tetragonal RuNi (P4/mmm, No. 123) by PET-OMat-S (machine-learned potential) -> mean atomic volume 12 Å3/atom
hexagonal Ba₂Cu₂PSb (P-6m2, No. 187), (0001) in-plane biaxial strain of +2% by PBE+D4 (remark: doubtful) -> average DOS within approximately ±0.2 eV of the Fermi level 0.168 states/eV per atom
orthorhombic K₂CuAs (Cmcm, No. 63) by PBEsol -> electron effective mass 0.38 m0
SiGe (Amm2), +1.2% biaxial strain in the (100) plane by PBE -> mean atomic volume 23 Å3/atom
NaSi2N3 (Cmc21) by HSE06@PBE -> theoretical direct band gap 5.806 eV
rhombohedral Mg₂AsI (R3m, No. 160) by LDA (remark: doubtful; without LO-TO splitting) -> top zone-centre optical mode 352 cm-1
orthorhombic TaSbO₅ (Cmcm, No. 63) by rSCAN -> theoretical direct band gap 1.836 eV
trigonal Se (P3121) by rVV10 -> lowest zone-center optical phonon frequency (negative if imaginary) 113.6 cm-1
orthorhombic Ba₂Ta₂O₇ (Imma, No. 74), (010) in-plane biaxial strain of +2.25% by PBE -> mean atomic volume 16 Å3/atom
trigonal SnGeSi₂O₈ (P3, No. 143), +2.4% biaxial strain parallel to (0001), zero out-of-plane strain by PBE -> electron effective mass 0.65 m0
GaAl2N2As (P3m1) by PBE -> E_f -0.4 eV atom⁻¹
α-V₂O₅, under 2 GPa pressure by PBE+D3(BJ) -> theoretical direct band gap 1.942 eV; vs experiment: V2O5 (Pmmn) at ambient pressure: smallest direct gap = 2.3 eV (powder, diffuse reflectance)
monoclinic Ti₃VO₈ (Cm, No. 8) by PBEsol (remark: without LO-TO splitting) -> top zone-centre optical mode 825 cm-1
rhombohedral ZnZrO₃ (R3c, No. 161) by rigid-ion Morse (force field) (remark: without LO-TO splitting) -> top zone-centre optical mode 866 cm-1
monoclinic InGaSeTe (Cm, No. 8), (100) in-plane biaxial strain of -1% by PBEsol -> average DOS within approximately ±0.4 eV of the Fermi level 0.405 states/eV per atom, strain energy Es 1.831 meV atom⁻¹, average in-plane stress (σxx + σyy)/2 (tensile > 0) -1.107 GPa
cubic BiTiO₃ (Pm-3m, No. 221), under 4 GPa pressure by LDA -> average DOS within approximately ±0.2 eV of the Fermi level 0.438 states/eV per atom
tetragonal Sr₂H₂ClBr (P4mm, No. 99), uniaxial [100] strain of +1.6% by GW (G₀W₀@LDA) -> theoretical direct band gap 5.919 eV
SnBiGaTe₄, nanosheet, with the lattice vectors of SnBiSbTe₄ by r2SCAN (remark: doubtful) -> WF 4.9 eV
Nb2CP (P63/mmc) by PBEsol -> E_f -0.9 eV atom⁻¹
tetragonal Sr₂AlTaO₆ (P4/mmm, No. 123), (110) in-plane biaxial strain of -0.75% by r2SCAN -> (110) out-of-plane strain 0.456 %
cubic CsPbI₃ (Pm-3m, No. 221) by r2SCAN+D3(BJ) -> mean atomic volume 50 Å3/atom; vs experiment: CsPbI3 (Pnma): volume = 47.46 Å³/atom (295 K, diffraction)
trigonal GaB₃As₂Sb₂ (P3m1, No. 156) by PBEsol -> mass per unit volume 5.734 g/cc, mean nearest-neighbour distance 2.178 Å, a 3.672 Å, lattice parameter c 12.29 Å, avg. NN distance at the B site (4 neighbors) 2.221 Å
TaSiC2 (R3m) by PET-OMat-S (machine-learned potential) -> lowest zone-center optical phonon frequency (negative if imaginary) 142.8 cm-1
cubic Na (Im-3m, No. 229) by LDA -> average DOS within approximately ±0.2 eV of the Fermi level 0.439 states/eV per atom, average Fermi velocity 10.80 10⁵ m/s